Zn2SeTe [P3m1] (at 6 GPa) was studied in MACE-MPA-0 (machine-learned potential), where its softest optical mode frequency at q = 0 (negative if unstable) equals 40.57 cm-1.

Within PET-OMAD-S (machine-learned potential), Nb5CN4 [R-3m] is found to have a softest optical mode frequency at q = 0 (negative if unstable) of 92.24 cm-1.

fluorite CdF2 ((001) in-plane biaxial strain of -2.4%) was studied in PBEsol, where its softest optical mode frequency at q = 0 (negative if unstable) equals 229.7 cm-1, its relative permittivity ε_r (electronic contribution, averaged over directions) equals 2.913, its directionally averaged long-wavelength refractive index equals 1.707 and its optical birefringence (extraordinary minus ordinary) equals 0.018. Measurements on unstrained CdF2 (C1 (fluorite), Fm-3m) find a refractive index of 1.56 (at 589 nm). Measurements on unstrained CdF2 (Fm-3m) find an electronic permittivity of 2.4.

trigonal ordered CdSe0.5Te0.5 [No. 156] ((0001) in-plane biaxial strain of -1.5%) was studied in PBE, where its softest optical mode frequency at q = 0 (negative if unstable) equals 30.07 cm-1.